Simulation summary

At the DFT (r2SCAN) level, Ta₇Li₂C₆N₂ (P3̄m1, no. 164) shows a volume per atom of 10.6 Å³ per atom. At the r2SCAN+rVV10 level, Ca3GeSe3S (I-4) shows a volume per atom of 24.9 Å³ per atom. According to DFT (r2SCAN), Zr₂ThCTe (Cmcm, no. 63) has a volume per atom of 21.5 Å³ per atom. According to DFT (r2SCAN), Zr₄GaP₂Te₄ (P2/m, no. 10) has a volume per atom of 25.7 Å³ per atom. At the hybrid DFT (HSE06) level, MgCdZn3O5 (Pna21) shows a volume per atom of 12.7 Å³ per atom. At the DFT (r2SCAN) level, TlSr2MoReTcO12 (C2/c) shows a volume per atom of 15.6 Å³ per atom. At the DFT (r2SCAN) level, GaAgY₂ (Fm3̄m, no. 225) shows a volume per atom of 23.4 Å³ per atom. At the r2SCANh level, AuBiO₂ (P1̄, no. 2) shows a volume per atom of 19.1 Å³ per atom. At the r2SCAN+U level, NbCr₇Ca₈O₃₂ (I222, no. 23) shows a volume per atom of 13.9 Å³ per atom. According to DFT (r2SCAN), argyrodite Ag₇PSe₆ has a volume per atom of 22.7 Å³ per atom. When Ag7PSe6 (P213) is measured, the volume is 22.32 Å³/atom (293 K, diffraction). At the DFT (r2SCAN) level, V₁₃S₂₄ (C2/m, no. 12) shows a volume per atom of 23.0 Å³ per atom. According to DFT (r2SCAN), MgSr₄Te₅ (I4, no. 79) has a volume per atom of 35.8 Å³ per atom. According to DFT (r2SCAN), Ta₄SnO₁₁ (P2/c, no. 13) has a volume per atom of 12.5 Å³ per atom. At the DFT (r2SCAN) level, Ti4SiN2 (Cmcm) shows a volume per atom of 12.1 Å³ per atom. At the r2SCAN+rVV10 level, CdCaSe₂ (I4₁/amd, no. 141) shows a volume per atom of 24.3 Å³ per atom. At the DFT (r2SCAN) level, AlNb₃C₂ (P6₃/mmc, no. 194) shows a volume per atom of 13.4 Å³ per atom. At the DFT-PBEsol level, Cu₅PtCsP₂ (P4/mmm, no. 123) shows a volume per atom of 17.7 Å³ per atom. According to r2SCAN+rVV10, PbSnNb2S4 (P3m1) has a volume per atom of 21.3 Å³ per atom. According to DFT (r2SCAN), PtNi₉ (Cmmm, no. 65) has a volume per atom of 11.1 Å³ per atom. At the DFT-PBEsol level, CuSb (P6₃/mmc, no. 194) shows a volume per atom of 18.8 Å³ per atom. At the DFT (r2SCAN) level, CdCa₄O₅ (C2/m, no. 12) shows a volume per atom of 13.6 Å³ per atom. According to DFT (r2SCAN), La3AlTiS7 (P63) has a volume per atom of 23.2 Å³ per atom. At the SCAN level, HfO₂ (R3̄, no. 148) shows a volume per atom of 12.3 Å³ per atom. Experiment gives HfO2 (P21/c) a volume of 11.53 Å³/atom (diffraction). At the r2SCAN+rVV10 level, HfSiSe (P4/nmm, no. 129) shows a volume per atom of 18.0 Å³ per atom. When it is measured, the volume is 18.27 Å³/atom (diffraction). According to r2SCAN+rVV10, CuHgBeGaTe4 (I-4) has a volume per atom of 27.4 Å³ per atom. According to r2SCANh, Ga₂Ge₂O₇ (P2₁/c, no. 14) has a volume per atom of 11.8 Å³ per atom. According to DFT (r2SCAN), Nb₆As₇ (P6̄m2, no. 187) has a volume per atom of 18.2 Å³ per atom. According to DFT (r2SCAN), GaTeCl (Pnnm) has a volume per atom of 30.2 Å³ per atom. In the lab, it shows a volume of 28.80 Å³/atom (diffraction). At the DFT (r2SCAN) level, Os₁₂Re₁₂Hf₅ (I4̄3m, no. 217) shows a volume per atom of 15.5 Å³ per atom. According to DFT (r2SCAN), Na2IrN (Cmcm) has a volume per atom of 17.1 Å³ per atom. At the DFT (r2SCAN) level, W₇Ba₉O₂₇ (R3̄m, no. 166) shows a volume per atom of 13.9 Å³ per atom. According to DFT (r2SCAN), Ag12Ge6OS12 (P1) has a volume per atom of 21.6 Å³ per atom.